DFT-r2SCAN run on MgCd₂Be₂Te₅ (I-4m2) finished: calculated smallest direct gap = 2.110 eV
DFT-r2SCAN run on Sr4N2HCl (R-3m) finished: static dielectric constant = 15.8
DFT-PBEsol run on NbCrN (P4/nmm), [001] axis strained uniaxially by +2% finished: density of states within about 0.2 eV of the Fermi level = 0.362 states/eV per atom, energy relative to the unstrained cell = 6.210 meV/atom, uniaxial stress, positive in tension = 8.981 GPa
PBEsol+DMFT run on VRuRhZn (F-43m) finished: calculated band gap = 0.00 eV
DFT-r2SCAN run on niobium(II) sulfide (NbS) (P-6m2), biaxial ε_∥ = -1%, (10-10) plane finished: volume = 15.4 Å³/atom; vs lab value: unstrained NbS (P-6m2): volume 15.55 Å³/atom (diffraction)
r2SCAN+D3(BJ)-ATM run on Mg₃Al₂O₆ (R3m), using the Mg₃Ga₂O₆ cell parameters finished: calculated band gap = 4.10 eV
rVV10 run on MoHf2S6 (R-3) finished: net magnetic moment = 0.22 μB/atom
DFT (LDA) run on K2Ag2SeTe (P-6m2) finished: formation energy = -0.64 eV/atom
vdW-DF-C09 run on ordered CdS₀.₅Se₀.₂₅Te₀.₂₅ (I-42m) finished: mean electron effective mass = 0.08 m_e
DFT-r2SCAN run on AgAuSn₄Bi₆ (P1) finished: formation energy = 0.12 eV/atom
DFT (LDA) run on lanthanum gallium oxide (LaGaO₃) (P6₃/mmc) finished: volume = 13.8 Å³/atom; vs lab value: LaGaO3 (Pnma): volume 11.74 Å³/atom (diffraction)
DFT-r2SCAN run on SrMgZnAl2 (I-4m2) finished: phonon-limited resistivity at 300 K = 14.7 μΩ cm
SevenNet-l3i5 (machine-learned potential) run on KZrSbO5 (C2/c) (remark: without LO-TO splitting) finished: highest zone-center phonon frequency = 808 cm-1
MACE-MPA-0 (machine-learned potential) run on ordered Ga₀.₇₅Al₀.₂₅Sb₀.₂₅P₀.₇₅ (Pm) finished: volume = 23.0 Å³/atom
SOGGA run on SnSbAsO6 (P312) (remark: without LO-TO splitting) finished: highest zone-center phonon frequency = 660 cm-1
DFT-PBEsol run on CdMgZnSSe₂ (Cc) finished: static dielectric constant = 9.1